HfZnAl2 in P4/mmm, (100) surface
functional: r2SCAN+rVV10
E_surf: 2.02 J/m2

chalcopyrite CuGaS2
functional: Boltzmann equation in r2SCAN
fraction of the phonon thermal conductivity carried by interband tunneling at 300 K (r2SCAN BTE): 1.52 %
ratio of maximum to minimum directional lattice thermal conductivity at 300 K from the Boltzmann transport equation with the r2SCAN functional: 1.13
minimum principal component of κ_ph(300 K) from the BTE at the r²SCAN level: 10.58 W/(m K)
mean ratio of phonon line width to phonon frequency at 300 K (DFT-BTE, r2SCAN): 2.78 %
directionally averaged lattice thermal conductivity κ_L at 300 K from the r2SCAN phonon BTE: 11.05 W/(m K)
experiment: thermal conductivity = 9.3 W/(m K) (295 K)

Li2SnGeS4 in I-42m, carriers: holes
functional: HSE06 with spin-orbit coupling where it matters, at 300 K
HSE06 hole DOS mass: 1.29 mₑ

ordered ZnSe0.25S0.75 in R3m
functional: perturbation theory (r2SCAN)
ε_∞ used in AMSET: 5.7

chalcopyrite BeSnP2
functional: r2SCAN+rVV10
K_0: 81 GPa

TlHClF in Ima2, (010) surface
functional: r2SCAN+rVV10
E_surf: 0.26 J/m2

beta-RuP4 in P-1
functional: r2SCAN+rVV10
magnetic moment per atom: 0.00 μB per atom

Rb2HgSnTe4 in I-42m
functional: HSE06
calculated band gap: 1.24 eV

YPt2Sn in P6_3/mmc
functional: r2SCAN
ω_p,mid/ω_p,max (principal values): 1
solar absorptivity of a planar surface: 43 %
visible light transmittance of a film 200 nm thick: 0.00 %
LSPR quality factor −ε′/ε″ (λ = 555 nm): 0.08
power reflection coefficient at 555 nm: 41 %
reflectance contrast between polarisations at 555 nm: 4 points

ordered RbTe0.5S0.5 in Pnma
functional: r2SCAN
K_0: 15 GPa

Zr6CoSb2 in P-62m
functional: r2SCAN
atomic volume: 21.2 Å3/atom

chalcopyrite-type BeSiP2, carriers: electrons
functional: a thermal average over PBEsol's bands (fitted to HSE06's)
conductivity effective mass of electrons: 0.35 mₑ